{"formula": "V₆BiLuLa₄O₂₄", "sg": "F222", "xc": "HSE06", "lattice thermal conductivity in its best direction at 300 K by the Boltzmann equation in HSE06 [W/(m K)]": 2.01}
{"formula": "majindeite (Mo₃Mg₂O₈)", "case": "(101̄2) surface", "xc": "r2SCAN+U", "remark": "may be polar", "surface energy [J/m2]": 1.51}
{"formula": "AuCuAgY₃Te₆", "sg": "P1", "xc": "HSE06", "formation energy [eV/atom]": -1.09}
{"formula": "2H-vanadium disulfide", "measured": "VS2 (P-3m1): highest zone-centre phonon 390 cm⁻¹ (powder, 5 K, far-infrared absorption in a CsI pellet)", "xc": "r2SCAN+rVV10", "lowest optical vibration at Γ [cm⁻¹]": 31, "highest vibration at Γ, without the longitudinal shift [cm⁻¹]": 447}
{"formula": "Sn3O4", "sg": "P42/mbc", "case": "temperature: 900, bands: hse06, carriers: holes, doping: 19", "xc": "r2SCAN's bands fitted to HSE06's (with spin-orbit coupling)", "band gap of the bands used, in HSE06 with spin-orbit coupling [eV]": 2.35}
{"formula": "GdTa7O19", "sg": "P-6c2", "case": "(10-10) surface", "xc": "r²SCAN", "surface energy [J/m2]": 1.21}
{"formula": "Cd2AsI", "sg": "I-42d", "xc": "G0W0 with spin-orbit coupling", "calculated band gap [eV]": 1.51}
{"formula": "In₃AuTe₅", "sg": "C222", "xc": "r2SCAN+rVV10", "net magnetic moment [μB/atom]": 0.00}
{"formula": "RuSi₇", "sg": "R3̄", "xc": "r²SCAN", "net magnetic moment [μB/atom]": 0.00}
{"formula": "PdS2Cl6", "sg": "P-1", "xc": "HSE06 with spin-orbit coupling", "spin splitting at the conduction edge in HSE06 [meV]": 0.000, "band gap with spin-orbit coupling in HSE06 [eV]": 2.85, "spin splitting at the valence edge in HSE06 [meV]": 0.000, "linear coefficient of the valence edge's spin splitting in HSE06 [eV Å]": 0.00, "linear coefficient of the conduction edge's spin splitting in HSE06 [eV Å]": 0.00, "excess of the least direct gap over the band gap with spin-orbit coupling in HSE06 [eV]": 0.01}
{"formula": "GaAcN₂", "sg": "P2₁2₁2₁", "xc": "r²SCAN", "shear modulus [GPa]": 49, "Young's modulus [GPa]": 130}
{"formula": "Al₂BiLaO₆", "sg": "R3", "xc": "r2SCANh", "volume [Å³/atom]": 10.9}
{"formula": "Pt₂PdP₆", "sg": "P2₁/c", "xc": "r2SCAN+rVV10", "shear modulus [GPa]": 123, "Young's modulus [GPa]": 302}
{"formula": "LiVS₂ (lithium vanadium disulfide)", "sg": "C2/m", "xc": "HSE06", "calculated band gap [eV]": 1.75}
{"formula": "LaBiTe", "sg": "P4/nmm", "xc": "r²SCAN", "net magnetic moment [μB/atom]": 0.00}
{"formula": "BaSeF", "sg": "C2/m", "xc": "r2SCAN, for the best-conducting or the mean polarisation", "photon energy at which transitions between bands give an ε2 of 1 for the best-conducting or the mean polarisation [eV]": 0.49, "energy of the lowest plasmon for the best-conducting or the mean polarisation [eV]": 1.76}
{"formula": "Mo₆ThSe₈", "sg": "R3̄", "xc": "r2SCAN+rVV10", "volume [Å³/atom]": 20.5}
{"formula": "NiSc₂S", "sg": "Cmcm", "xc": "r²SCAN", "net magnetic moment [μB/atom]": 0.00}
{"formula": "ScZr3N3", "sg": "Cm", "xc": "PBEsol", "formation energy [eV/atom]": -1.75}
{"formula": "Al2WCl2", "sg": "I4/mmm", "xc": "r²SCAN", "share of sunlight that a flat surface absorbs [%]": 63, "transmittance of daylight through a film 200 nm thick [%]": 0.00, "plasmonic quality −ε1/ε2 at 555 nm": 0.00, "reflectance at 555 nm [%]": 31}
{"formula": "C14 Laves phase Au₂K", "sg": "P6₃/mmc", "xc": "r²SCAN", "shear modulus [GPa]": 24, "Young's modulus [GPa]": 64}
{"formula": "Al₂OsFe₂Si₃", "sg": "P1̄", "xc": "HSE06", "calculated least direct gap [eV]": 1.18}
{"formula": "KNaAl2Sb8", "sg": "Pm", "xc": "strained cells' levels (r2SCAN, without spin-orbit coupling)", "electrons' deformation potential [eV]": 3.8}
{"formula": "ZnHg₂MgSe₄", "sg": "I4̄2m", "xc": "r²SCAN", "shear modulus [GPa]": 17, "Young's modulus [GPa]": 47}